We ran PET-OMAD-S (machine-learned potential) on γ-trilithium phosphate (under biaxial strain of +2% in the (010) plane) (remark: without LO-TO splitting) and found that its highest optical phonon frequency at Γ is 1105 1/cm. As measured, unstrained Li3PO4 (Pnma) has a highest zone-centre phonon of 1153 cm⁻¹ (powder, infrared absorption). When HfZrCoSi2 (I-4m2) is calculated with r2SCAN, the stiffness matrix element C13 is 99.79 GPa, the stiffness matrix element C33 is 257.6 GPa, the stiffness matrix element C44 is 33.83 GPa, the maximum local spin moment is 1.443 μB, the orbital moment of the most magnetic element is 0.067 μB and the Poisson's ratio (Hill) is 0.350. We ran PBEsol on rhombohedral Ni$_{6}$Zr$_{7}$ (R$\bar{3}$m, #166) and found that its N(E) within ~0.4 eV of E$_{F}$ is 1.012 states/eV per atom. We ran EAM (force field) on Co3Ag7 (C2/m) and found that its B$_{0}$ is 132 GPa. We ran GW (G0W0@r2SCAN) on rhombohedral Ga$_{5}$In$_{2}$P$_{6}$Sb (R3m, #160) and found that its theoretical band-gap energy is 0.92 eV. When MoCrIr6 (P4/mmm) (-1.5% uniaxial strain along [100]) is calculated with PBEsol, the cell parameter along the c axis is 3.840 Å, the crystal density is 19.57 g/cm^3, the ⟨d$_{NN}$⟩ is 2.652 Å, the shortest center-to-vertex distance in the Mo coordination polyhedron is 2.660 Å, the maximum first-shell Mo–neighbour separation r$_{max}$ is 2.706 Å and the mean transverse strain ε$_{trans}$ is 0.326 %. We ran HSE06 on tetragonal AuPt$_{4}$CrP (P4/mmm, #123) and found that its theoretical band-gap energy is 0.00 eV. We ran vdW-DF-cx on tetragonal Bi$_{3}$Ag$_{4}$SbO$_{4}$S$_{4}$ (I4mm, #107) (remark: doubtful: it includes the strain energy of another functional's geometry) and found that its E$_{form}$ is -0.81 eV per atom.